orthorhombic indium(II) sulfide (space group Pnnm), Zn_S, site fraction 1/16 by LDA (remark: doubtful: it includes the strain energy of another functional's geometry) -> ΔE_sub 2.1 eV
rhombohedral Sc₄Co₂Au (space group R3̄m) by PBEsol -> ΔE_f -0.4 eV/atom
IrAlO4 (space group Cmmm), (100) surface, 6.2 Å film by LDA (remark: doubtful: it includes the strain energy of another functional's geometry) -> surface energy 2.4 J/m^2
orthorhombic ordered Hf₀.₅Zr₁.₅N (space group Cmmm), Mo_Hf, site fraction 1/4 by optB88-vdW -> near-Fermi-level density of states (DOS, window half-width ≈ 0.4 eV) 0.495 states/eV per atom
ScRh3Si7 (space group R-3c), Zn substituting for Si (9-fold site), 1 in 28 by vdW-DF2 -> near-Fermi-level density of states (DOS, window half-width ≈ 0.4 eV) 0.155 states/eV per atom
monoclinic ordered In₀.₂₅Ga₀.₂₅Al₀.₅N(010) slab (space group C2/m), film thickness 7.5 Å by HSE06 -> electron affinity χ 4.3 eV
monoclinic Sn₃Sb₄ (space group C2/m), Bi_Sn (site 1 of 3), site fraction 1/18 by optB88-vdW -> near-Fermi-level density of states (DOS, window half-width ≈ 0.4 eV) 0.418 states/eV per atom
hexagonal Y₃O (space group P6₃22) by r2SCAN -> a-axis length 6.193 Å, c 5.636 Å
tetragonal Pb₄SnTe₅(100) slab (space group I4/mmm), film thickness 9.1 Å by r2SCAN -> nearest-neighbor distance averaged over all atoms 3.045 Å, distance between the top and bottom atomic planes of the slab 7.234 Å, shortest interatomic contact 2.997 Å
tetragonal bismuth oxyselenide (space group I4/mmm) by HSE06 -> a-axis length 3.876 Å, c 12.24 Å; vs experiment: a = 3.88, c = 12.16 Å (tetragonal layered)
HgSn3SbAs (space group P21/m), (010) surface, 8.2 Å film by HISS (remark: doubtful: it includes the strain energy of another functional's geometry) -> surface energy 0.3 J/m^2
MoPt6Pd (space group P4/mmm), neutral Mo vacancy, 32-atom cell by PBEsol -> near-Fermi-level density of states (DOS, window half-width ≈ 0.4 eV) 1.052 states/eV per atom